compound, symmetry, system, method, remark, result, experiment
(110) Nowotny–Juza lithium zinc nitride surface, -, 5.2 Å film, HSE06@PBE, -, calculated smallest direct gap 1.644 eV, bulk LiZnN (F-43m): band gap 1.91 eV (at an unstated temperature)
monoclinic beryllium chloride (BeCl₂), C2/c, "O_Cl, 1 in 20", rev-vdW-DF2, doubtful: it relaxed to a cell whose proportions differ from the given one's by over 8%, calculated widest gap near the Fermi level 6.064 eV; calculated gap between filled and empty levels 0.342 eV, -